DFT results

Q: What does N12 give for ZnIr2Ga [Fm-3m] (on the lattice of ZnCo2Ga)?
A: The lowest optical phonon frequency at Γ (imaginary shown as negative) is 204.6 cm⁻¹.

Task: estimate the DFT (PBEsol) result for AlF$_9$Sc$_2$ [P-3m1].
Answer: polycrystalline transverse sound velocity 4.284 km s⁻¹ and Debye temperature (elastic) 582.0 K

Q: What does N12 give for CdMgO$_4$Zn$_2$ [Cmmm] (remark: without LO-TO splitting)?
A: The highest optical phonon frequency at Γ is 549 cm⁻¹.

Task: estimate the HSE06+D3 result for Ga$_2$STe [P6$_3$mc] (at a pressure of 3 GPa).
Answer: atomic volume 24.2 Å3/atom

Q: What does HISS give for CaF$_6$NaRb$_2$ [Fm-3m] (at a pressure of 12 GPa) (remark: doubtful: a missing or small moment may come from starting with too little spin, or none)?
A: The calculated band-gap energy is 0.00 eV.

Task: estimate the DFT (PBEsol) result for Li2PtO3 [C2/m] (+2.25% uniaxial strain along [100], other dimensions held).
Answer: lowest optical phonon frequency at Γ (imaginary shown as negative) 108.8 cm⁻¹, relative permittivity ε$_r$ (electronic contribution, averaged over directions) 5.514 and orientationally averaged refractive index in the long-wavelength limit 2.348

Task: estimate the r2SCAN meta-GGA result for MgAuCu2 [I4/mmm].
Answer: theoretical density 10.07 g/cm³, average nearest-neighbor distance 2.726 angstrom, a 3.856 angstrom and average distance from the Au site to its 12 nearest neighbors 2.728 angstrom

Q: What does rVV10 give for hexagonal HfVSe₂Te₂ [No. 187] (using the HfMoSe₂Te₂ cell parameters)?
A: The calculated band-gap energy is 0.00 eV.

Task: estimate the HSE06 hybrid DFT result for Ba$_2$GaO$_6$Ru [Fm-3m] (remark: not the ground state).
Answer: theoretical density 7.140 g/cm³, average nearest-neighbor distance 2.136 angstrom, a 7.956 angstrom and average distance from the Ga site to its 6 nearest neighbors 2.020 angstrom

Task: estimate the HSE06 hybrid DFT result for Al$_4$As$_4$MgSe [R3m].
Answer: calculated smallest valence-to-conduction band gap at the same k-point 2.453 eV

Task: estimate the optPBE-vdW result for BaMgZn$_2$ [Amm2].
Answer: atomic volume 28.3 Å3/atom

Q: What does r2SCAN meta-GGA give for AgBaNaSSnTe$_3$ [P1] (remark: doubtful)?
A: The static dielectric constant is 13.3.

Q: What does r2SCAN meta-GGA give for TeZn [P3m1]?
A: The lowest optical phonon frequency at Γ (imaginary shown as negative) is 21.20 cm⁻¹, the relative permittivity ε$_r$ (electronic contribution, averaged over directions) is 7.753 and the orientationally averaged refractive index in the long-wavelength limit is 2.784.
Experimentally, TeZn (F-43m) has an electronic permittivity of 7.28. Experimentally, TeZn (cubic, F-43m) has a refractive index of 2.719 (at 2000 nm).

Q: What does r2SCAN meta-GGA give for Al$_4$AsB$_2$P$_5$ [P3m1] (remark: without LO-TO splitting)?
A: The highest optical phonon frequency at Γ is 712 cm⁻¹.

Q: What does MS2 give for CdCu$_2$SSeSiTe$_2$ [P1]?
A: The calculated band-gap energy is 0.77 eV.

Task: estimate the DD-r²SCANH+SOC result for Br$_5$CsMgRb$_2$ [Immm] ((100) biaxial strain, ε = -1.5%).
Answer: calculated band-gap energy 6.78 eV

Q: What does DFT (PBEsol) give for BeZn5SSe5 [Pm] (at 1 GPa)?
A: The static dielectric constant is 9.6.

Q: What does DFT-LDA give for MoSe$_3$TeZr [P3m1] ((0001) biaxial strain, ε = -1%)?
A: The atomic volume is 22.3 Å3/atom.

Q: What does PET-OMat-S (machine-learned potential) give for Cd$_3$MgS$_4$ [C2/m] (constrained to the MgCd$_3$Se$_4$ lattice)?
A: The lowest optical phonon frequency at Γ (imaginary shown as negative) is -58.90 cm⁻¹.

Q: What does PET-OMat-S (machine-learned potential) give for Cr$_2$Ir [Cmcm] (applied [100]–[010] shear of +1.12%)?
A: The lowest optical phonon frequency at Γ (imaginary shown as negative) is 100.1 cm⁻¹.

Q: What does PET-OMAD-S+D3(BJ) (machine-learned potential) give for Al$_2$S$_2$Se [Imm2] (remark: without LO-TO splitting)?
A: The highest optical phonon frequency at Γ is 451 cm⁻¹.

Q: What does HSE06 hybrid DFT give for HfN$_3$NbTi [I4mm]?
A: The atomic volume is 10.6 Å3/atom.

Task: estimate the GFN1-xTB (tight binding) result for B$_2$NP [Pmc2$_1$].
Answer: effective mass of electrons 2.10 m0

Q: What does Stillinger-Weber (force field) give for Cd$_2$HgS$_2$Te [Imm2] (+3% (010) biaxial strain, out-of-plane dimension fixed)?
A: The E$_{strain}$ is 18.30 meV/atom and the average in-plane normal stress (+ tensile, − compressive) is 3.368 GPa.